Lattice constant c, by material and method

CaAlSiH (P3m1): calculated: PBEsol 4.547 Å; rVV10 4.758 Å; HSE06 4.726 Å | measured: 4.761 Å (powder)
Sb2Se2Te (R-3m): calculated: r2SCAN+D3(BJ) 29.48 Å; r2SCAN+rVV10 29.68 Å; HSE06+D3 29.7 Å | measured: 29.45 Å (tetradymite type)
Chevrel-phase SrMo6Se8: calculated: r²SCAN 12.14 Å | measured: 12.07 Å (rhombohedral, hexagonal axes)
Zr5Ga3 (P63/mcm): calculated: r²SCAN 5.748 Å | measured: 5.742 Å (Mn5Si3 type); 5.738 Å (D8_8); 5.71 Å (hexagonal D8_8)
EuAg4Sb2 (R-3m): calculated: PBE 24.64 Å; PBEsol 24.08 Å | measured: 24.689 Å (single crystal, single-crystal X-ray diffraction); 24.661 Å (trigonal CaCu4P2-type, single crystal, 300 K, hexagonal setting, powder XRD)
GaI3O9 (P63): calculated: PBEsol 5.211 Å; PBE 5.469 Å; r²SCAN 5.311 Å | measured: 5.286 Å (290 K, diffraction)
NdIrP (I41md): calculated: PBEsol 14.16 Å | measured: 14.221 Å (X-ray diffraction)
heazlewoodite (Ni3S2): calculated: r²SCAN 7.058 Å; LDA 6.931 Å; PBE0 7.04 Å | measured: 7.134 Å (heazelwoodite, rhombohedral); 7.126 Å (X-ray powder diffraction); 7.125 Å (heazlewoodite); 7.13 Å (heazlewoodite)
Cs2RhF6 (P-3m1): calculated: r²SCAN 4.975 Å; PBEsol 5.033 Å | measured: 5.01 Å (trigonal, X-ray diffraction); 5 Å (trigonal)
Ca3Ag2Al7 (R-3m): calculated: r²SCAN 26.72 Å | measured: 26.788 Å (diffraction)
CsScCl3 (P63/mmc): calculated: PBE 5.995 Å | measured: 6.045 Å (2H hexagonal perovskite (CsNiCl3 type))
hexagonal FeGe (P6/mmm): calculated: PBE 4.057 Å; PBEsol 3.979 Å; r²SCAN 4.11 Å | measured: 4.055 Å (hexagonal, X-ray diffraction); 4.051 Å (single crystal, 293 K, single-crystal X-ray diffraction); 4.053 Å (hexagonal B35 (CoSn-type) kagome, undistorted 1x1x1, single crystal, 300 K, single-crystal X-ray diffraction); 4.053 Å (B35 (CoSn-type) kagome, single crystal, 270 K, synchrotron single-crystal XRD)